According to r2SCAN+U, LaFeGe2O7 (P3221) has a mass density of 4.92 g cm⁻³ and an E_hull (compound itself excluded from the hull) of 63 meV/atom.
At the DFT-r2SCAN level, AlAsO4 (aluminum arsenate) (C2221) shows a mean atomic volume of 15.1 Å³ per atom. Experimentally, AlAsO4 (P3121) has a volume of 13.61 Å³/atom (173 K, diffraction).
According to r2SCAN+rVV10, the (0001) AgIn(CO3)2 surface (P63/m) has a specific surface energy of 0.55 J m-2.
According to DFT-r2SCAN, OsAs2Se (P1) has a mean atomic volume of 19.7 Å³ per atom.
At the DFT-r2SCAN level, Hf3Ta2Si3B (P63/mcm) shows a mean atomic volume of 15.7 Å³ per atom.
At the RPBE level, the (001) surface of KNaNi2Rh2AlSi3 (P4mm) (remark: relaxed again to a c axis 7% longer than its try's) shows a RPBE-calculated hydrogen adsorption energy ΔE_H* of -0.30 eV.
At the DFT-HSE06 level, Hg8Cd7PtO16 (P21/c) shows an E_form of -0.61 eV per atom.
At the DFT-r2SCAN level, the (001) Zr4Ge3Si5 surface (I-4m2) shows a specific surface energy of 1.26 J m-2.